DFT results

GaAl₂Sb₂As (space group P3m1, No. 156) by PET-OMat-S (machine-learned potential) => volume 28.2 Å³/atom
tetragonal calcium titanium oxide perovskite, +1.5% uniaxial strain along [100] by DFT (r2SCAN) => theoretical smallest direct gap 2.658 eV; vs measured: unstrained CaTiO3 (orthorhombic perovskite, Pnma): smallest direct gap 3.5 eV (Gamma-Gamma, approximate)
Ga₃Pb₂S₂ (space group R3̄m, No. 166) by DFT (LDA) => volume 21.5 Å³/atom
HfTi₂MoO₈ (space group Cmmm, No. 65) by CHGNet 0.3.0 (machine-learned potential) (remark: without LO-TO splitting) => top optical phonon 702 cm-1
Ta₃CN₂ (space group Amm2, No. 38), +0.5% biaxial strain in the (010) plane by DFT (PBEsol) => energy relative to the unstrained cell 1.085 meV/atom, mean in-plane stress, positive in tension 3.082 GPa
Ni₃Ag₂CuSn₂ (space group Pmm2, No. 25), +2% biaxial strain in the (001) plane by LAK => density of states within about 0.2 eV of the Fermi level 0.468 states/eV per atom
Hf₂ZrTiO₈ (space group Pmm2, No. 25) by DFT (PBEsol) => volume 10.7 Å³/atom
MoVN2 (space group P4/mmm), on the lattice of NbVN2 by DFT (PBE) => net moment 0.16 μB/atom
rock-salt tin monophosphide by DFT (r2SCAN) => density of states within about 0.2 eV of the Fermi level 0.310 states/eV per atom
Sn2TaNb3Ge4Sb2 (space group I4mm) by SevenNet-l3i5 (machine-learned potential) => lowest optical phonon at the zone centre (negative if imaginary) 37.76 cm⁻¹
CuZn₃O₄ (space group C2/m, No. 12) by DFT (LDA) => shortest distance from Cu to its first shell of neighbours 1.982 Å, longest distance from Cu to its first shell of neighbours 1.982 Å
GeZrO4 (space group P-4m2) by DFT (PBEsol) => energy of formation -2.40 eV/atom
ZrSeTe, nanosheet, on the lattice of MoSeTe by DFT (r2SCAN) (remark: doubtful) => work function 5.10 eV
NaYO2 (space group R-3m) by DFT (PBE) => energy of formation -2.82 eV/atom
MnFeCoNi (space group Pmmm, No. 47), on the lattice of MnFePtNi by DFT (PBEsol) => density of states within about 0.2 eV of the Fermi level 1.213 states/eV per atom, spin polarisation near the Fermi level -63.63 %, largest spin moment on one atom 3.345 μB
AgPt₂SbO₄ (space group Immm, No. 71) by DFT (PBE) (remark: doubtful: it includes the strain energy of another functional's geometry) => energy of formation -0.24 eV/atom
Ga2B2AsSb3 (space group Pm) by MACE-MPA-0 (machine-learned potential) (remark: without LO-TO splitting) => top optical phonon 443 cm-1
Sc3Ga3WO12 (space group R3) by DFT (PBEsol) => energy of formation -2.63 eV/atom
ilmenite-type magnesium metastannate (space group R3̄, No. 148), at 2.5 GPa by DFT (r2SCAN) => hole mass (harmonic mean over directions) 1.819 m_e
GePb₄C₅ (space group R3m, No. 160) by r²SCAN+rVV10 => theoretical band gap 0.00 eV
CaB₆ (calcium boride) (space group Pm3̄m, No. 221), on the lattice of BaB6 by hybrid DFT (HSE06) (remark: doubtful: the step to a band edge, which was taken from another method's bands, may not hold here) => theoretical band gap 0.66 eV; vs measured: unstrained CaB6 (cubic hexaboride, Pm-3m): band gap 1.15 eV (single crystal, ARPES combined with RIXS and x-ray absorption)
Ru₄GeSi (space group P6̄m2, No. 187), at 6 GPa by revPBE => density of states within about 0.2 eV of the Fermi level 1.390 states/eV per atom
VTaO₄ (space group Cmc2₁, No. 36) by DFT (PBEsol) (remark: doubtful: the gap is so narrow that the bands may be inverted) => hole mass (harmonic mean over directions) 2.397 m_e
Pb₂ScTaO₆ (lead scandium tantalum oxide) (space group P4/mmm, No. 123), on the lattice of Ba2ScTaO6 by HSE03 => theoretical smallest direct gap 3.001 eV
Hf3PtSi4 (space group Pm) by PET-OMat-S (machine-learned potential) => bulk modulus 135 GPa
LaCu₂ (space group P6/mmm, No. 191), -1.5% biaxial strain in the (11-20) plane by DFT (PBEsol) => strain normal to the (11-20) plane 1.560 %
SrMnO3 (space group Pm-3m), on the lattice of SrVO3 by DFT (PBEsol) => net moment 0.60 μB/atom
Cs₂ZrWCl₆ (space group P3̄m1, No. 164) by DFT (PBE) => energy of formation -1.34 eV/atom
ScIn3Ga2As6 (space group Cm) by PET-OMAD-S+D3(BJ) (machine-learned potential) => volume 25.4 Å³/atom
Sn₂ScTaO₆ (space group Fm3̄m, No. 225), at 10 GPa by DFT (r2SCAN) => hole mass (harmonic mean over directions) 0.385 m_e
HfTiSi₂ (space group P2₁/m, No. 11) by DFT (PBE) => volume 16.1 Å³/atom
HfTi2VO8 (space group Cm) by r²SCAN+rVV10 => largest spin moment on one atom 0.987 μB